Simulation summary

Co2Si [Fm-3m] (-1% biaxial strain in the (001) plane) was studied in DFT (LDA), where its net magnetic moment equals 0.11 μB per atom.
MnAu$_{2}$Ga [No. 225] ([110] axis strained uniaxially by +2.4%) was studied in DFT (r2SCAN), where its net magnetic moment equals 1.04 μB per atom.
Cu2Sb-type MnAlGe [P4/nmm] (+1% uniaxial strain along [001]) was studied in DFT (PBEsol), where its net magnetic moment equals 0.61 μB per atom. In experiments on unstrained MnAlGe (Cu2Sb type, P4/nmm), the saturation moment per atom is 0.567 μB (spontaneous moment).
Within DFT (r2SCAN), Cu3Au-type MnPt$_{3}$ is found to have a net magnetic moment of 1.16 μB per atom. Measurements on it find a net moment of 1.01 μB/atom (give or take 0.08, on a bulk sample).
nickel perrhenate [No. 164] was studied in mBJ, where its net magnetic moment equals 0.18 μB per atom.
Within DFT (PBEsol), Fe$_{8}$B$_{3}$C [No. 89] is found to have a net magnetic moment of 1.11 μB per atom.
Ti$_{2}$NiSi [No. 123] (lattice fixed to that of V$_{2}$NiSi) was studied in DFT (PBEsol), where its net magnetic moment equals 0.00 μB per atom.
Mo$_{6}$CoCu [No. 200] was studied in hybrid DFT (HSE06), where its net magnetic moment equals 0.39 μB per atom.
Fe3Ga [Immm] (+1% uniaxial strain along [010]) was studied in LDA (VWN), where its net magnetic moment equals 1.66 μB per atom.
TiCo$_{3}$ [No. 166] was studied in optB88-vdW, where its net magnetic moment equals 0.62 μB per atom.
CaCuF6 [R-3] (+1.6% biaxial strain in the (0001) plane) was studied in DFT (LDA), where its net magnetic moment equals 0.12 μB per atom.
Within DFT (PBEsol), Ti$_{4}$SiGe$_{3}$ [No. 8] (lattice fixed to that of Sn$_{4}$SiGe$_{3}$) is found to have a net magnetic moment of 0.13 μB per atom.
Within DFT (LDA), spinel MgV$_{2}$O$_{4}$ [No. 227] (remark: not the ground state) is found to have a net magnetic moment of 0.46 μB per atom.
Within optB88-vdW, LaCo5Al2 [I4/mmm] is found to have a net magnetic moment of 0.30 μB per atom.
Cs$_{2}$BaMnBr$_{6}$ [No. 164] was studied in rSCAN, where its net magnetic moment equals 0.50 μB per atom.
Within AM05, Co$_{3}$Al [No. 225] is found to have a net magnetic moment of 0.94 μB per atom.
Within LDA+SOC, NaCeS$_{2}$ [No. 166] (lattice fixed to that of NaCeSe$_{2}$) is found to have a net magnetic moment of 0.23 μB per atom.
Within rVV10+SOC, VTe2 [P-3m1] is found to have a net magnetic moment of 0.40 μB per atom.
Within r2SCAN+rVV10, MnCo$_{2}$Ge [No. 225] (-4.5% equibiaxial strain in (001)) is found to have a net magnetic moment of 1.25 μB per atom. Measurements on unstrained MnCo2Ge (Fm-3m) find a saturation moment per atom of 1.267 μB (5 K, SQUID magnetometry).
Within DFT (PBEsol), CrMn$_{2}$Ni [No. 225] (+3.6% biaxial strain in (001), no Poisson relaxation) (remark: doubtful) is found to have a net magnetic moment of 1.08 μB per atom.
Within r2SCAN+SOC, LaTi2InC [P4/mmm] (on the lattice of LaTi2AlC) is found to have a net magnetic moment of 0.29 μB per atom.
Within hybrid DFT (HSE06), MgMnGe [No. 129] is found to have a net magnetic moment of 1.40 μB per atom.
Within DFT (r2SCAN), La4Co3IrGe4 [I-42m] is found to have a net magnetic moment of 0.19 μB per atom.
CrPb$_{2}$ [No. 181] was studied in LAK, where its net magnetic moment equals 1.39 μB per atom.